Computed values

| Crystal | Space group | System | Functional | Remark | Result | lab value |
|---|---|---|---|---|---|---|
| NaAlSiSe₄ | I4̄ | - | PET-OMat-S (machine-learned potential) | - | volume 27.4 A^3/atom | - |
| La₆SbAs₃Se₂ | C2 | - | r2SCAN+SOC | - | volume 30.2 A^3/atom | - |
| SnAgIn | P4/nmm | - | r2SCAN+SOC | - | formation enthalpy 0.10 eV atom⁻¹ | - |
| Li2RhIn | F-43m | on the lattice of Li2AgIn | DFT (PBEsol) | - | electronic density of states near the Fermi level (within about 0.2 eV) 0.398 states/eV per atom; average vF 6.856 10⁵ m/s; intraband plasma frequency ωp (isotropic average) 5.563 eV; ρ × λ (directional average) 11.74 10⁻¹⁶ Ω m² | - |
| PtSSe | P3m1 | at 6 GPa | r2SCAN+D3(BJ) | - | volume strain εV -11.57 % | - |
| L21 CrCo₂Al | - | (001) in-plane biaxial strain of -1% | hybrid DFT (HSE06) | - | lowest q = 0 optical phonon frequency ν_opt (minus sign if imaginary) 243.0 cm-1 | - |
| TiTaAgAl | Pmmm | - | hybrid DFT (HSE06) | without LO-TO splitting | maximum zone-center phonon frequency (no LO-TO splitting) 307 cm-1 | - |
| CaPS₃ | R3̄ | - | PET-OMAD-S+D3(BJ) (machine-learned potential) | - | formation enthalpy -1.17 eV atom⁻¹ | - |
| K₂Li₄PSb | Pmm2 | - | mBJ | - | average electron effective mass 0.39 m₀ | - |
| Hf2Zr2As | P-3m1 | - | rMS-RPBEl | - | formation enthalpy -0.30 eV atom⁻¹ | - |
| Zn2PbO4 | Fd-3m | - | HSE12 | without LO-TO splitting | maximum zone-center phonon frequency (no LO-TO splitting) 674 cm-1 | - |
| SrGaAlTeSe₃ | Aem2 | - | DFT (r2SCAN) | without LO-TO splitting | maximum zone-center phonon frequency (no LO-TO splitting) 389 cm-1 | - |
| BeZn₃STe₃ | R3m | - | PBEsol+U+SOC | - | computed Eg (direct) 1.221 eV | - |
| RuCoAl₂ | Cmmm | - | DFT (PBEsol) | - | resistivity ρ at 300 K 8.8 micro-ohm cm | - |
| InAlB₂N₄ | Pm | -2.25% axial strain in the [001] direction | DFT (r2SCAN) | - | a 4.778 angstrom; lattice constant b 2.906 angstrom; lattice parameter c 5.157 angstrom; mass density 5.088 g cm⁻³; average nearest-neighbour interatomic distance 1.688 angstrom; shortest Al–neighbor distance in the first coordination shell 1.891 angstrom | - |
| Ag3PS4 | Pmn21 | +1.5% biaxial strain in the (001) plane | hybrid DFT (HSE06) | - | volume 22.4 A^3/atom | unstrained Ag3PS4 (Pmn21): volume 21.32 Å³/atom (diffraction) |
| SrLaCu₂P₂ | P3̄m1 | lattice fixed to that of SrLaPt₂P₂ | vdW-DF2 | - | electronic density of states near the Fermi level (within about 0.2 eV) 0.358 states/eV per atom | - |
| PtCuAl₂ | I4̄m2 | - | DFT (r2SCAN) | - | electronic density of states near the Fermi level (within about 0.2 eV) 0.217 states/eV per atom; average vF 8.561 10⁵ m/s; intraband plasma frequency ωp (isotropic average) 6.118 eV; free-carrier plasma energy in the ab plane 6.739 eV; c-axis Drude plasma frequency 4.633 eV; ρ × λ (directional average) 14.43 10⁻¹⁶ Ω m² | - |
| AgSi2P3 | Imm2 | - | PET-OMat-S+D3(BJ) (machine-learned potential) | - | K0 91 GPa | - |
| carborundum | Ama2 | - | optPBE-vdW | - | electronic density of states near the Fermi level (within about 0.4 eV) 0.168 states/eV per atom | - |
| ScZrCu₆ | P4/mmm | - | optB88-vdW | doubtful: it includes the strain energy of another functional's geometry | formation enthalpy 0.00 eV atom⁻¹ | - |
| Ba₂ZnO₂Cl₂ | C2/m | - | DFT (PBEsol) | doubtful | orientationally averaged effective hole mass (harmonic average) 2.711 m₀ | - |
| YHf₂Rh₃ | P4/mmm | - | PET-OMat-S (machine-learned potential) | - | volume 18.5 A^3/atom | - |
| silver bismuthate | C2/m | - | DFT (r2SCAN) | - | formation enthalpy -0.66 eV atom⁻¹ | - |